DFT results

| compound | space group | case | method | volume [Å³/atom] | measured |
|---|---|---|---|---|---|
| KMgBO₃ | P6₃/mmc | - | r²SCAN+rVV10 | 10.8 | KMgBO3 (P213): volume = 13.30 Å³/atom (295 K, diffraction) |
| ordered PtSi₀.₂₅Ge₀.₇₅ | Pm | +3% biaxial strain in the (100) plane | DFT-r2SCAN | 16.6 | - |